Simulation summary

| formula | symmetry | case | method | remark | result | measured |
|---|---|---|---|---|---|---|
| TiAuAg$_{2}$ | No. 123 | - | PBE | - | magnetic moment per atom 0.26 Bohr magnetons per atom | - |
| CoNiGe$_{2}$ | No. 31 | (001) in-plane biaxial strain of -1% | PET-OMAD-S (machine-learned potential) | - | strain energy E$_{s}$ 1.589 meV per atom; average in-plane normal stress (+ tensile, − compressive) -2.127 GPa | - |
| B2 TiAu | - | - | SevenNet-0 (machine-learned potential) | - | V/N 17.6 Å³/atom | volume = 17.23 Å³/atom (diffraction) |
| ZrSiC$_{2}$ | No. 186 | - | r²SCAN | - | calculated energy gap 0.95 eV | - |
| rock-salt HfN | - | - | r²SCAN | - | density of states at the Fermi level 0.300 states/eV per atom; Fermi-surface average of v$_{F}$ 11.15 10⁵ m/s | - |
| Hf$_{2}$ZrNbO$_{8}$ | No. 25 | (001) in-plane biaxial strain of -2% | PBEsol | doubtful: the average over energy may be far from the value at the Fermi level itself, and can even change the other way | D(E) averaged from about 0.4 eV below to about 0.4 eV above E$_{F}$ 0.267 states/eV per atom | - |
| WMoS4 | - | sheet | GFN1-xTB (tight binding) | without LO-TO splitting | highest phonon wavenumber at q = 0 (without LO–TO splitting) 433 1/cm | - |
| H2CdGeO4 | Pm | - | PBEsol | - | static dielectric constant 15.6 | - |
| TaWN2 | Pmm2 | - | PBE | - | V/N 10.6 Å³/atom | - |
| ZnGeO$_{2}$ | No. 36 | - | HSE06@PBE | - | calculated minimum direct energy gap 3.026 eV | - |
| MnNiAs$_{2}$ | No. 164 | - | PBE | not the ground state | D(E) averaged from about 0.2 eV below to about 0.2 eV above E$_{F}$ 0.582 states/eV per atom; Fermi-surface average of v$_{F}$ 4.757 10⁵ m/s; spin polarization P close to the Fermi level -22.54 %; largest local spin magnetic moment μ$_{spin}$ 2.558 μB | - |
| GaAlN2 | P3m1 | +1% uniaxial strain along [1-100] | PET-MAD-S 1.6 (machine-learned potential) | - | V/N 11.0 Å³/atom | - |
| FeNiB | No. 46 | under an applied pressure of 16 GPa | PBEsol | - | unit-cell parameter a 4.108 angstrom; lattice constant b 4.915 angstrom; unit-cell parameter c 4.893 angstrom; mass density 8.427 g cm⁻³; average nearest-neighbor distance ⟨d$_{NN}$⟩ 2.080 angstrom; minimum first-shell distance around B 2.054 angstrom | - |
| BAlN$_{2}$ | No. 115 | - | PBE | - | unit-cell parameter a 2.813 angstrom; unit-cell parameter c 4.142 angstrom; mass density 3.334 g cm⁻³; average nearest-neighbor distance ⟨d$_{NN}$⟩ 1.703 angstrom | - |
| WMo | No. 67 | (001) in-plane biaxial strain of +1.5% | SCAN | - | D(E) averaged from about 0.2 eV below to about 0.2 eV above E$_{F}$ 0.479 states/eV per atom; Fermi-surface average of v$_{F}$ 8.278 10⁵ m/s | - |
| ZnSnS$_{3}$ | No. 156 | starting from the P3m1 structure | PET-OMat-S+D3(BJ) (machine-learned potential) | without LO-TO splitting | highest phonon wavenumber at q = 0 (without LO–TO splitting) 392 1/cm | - |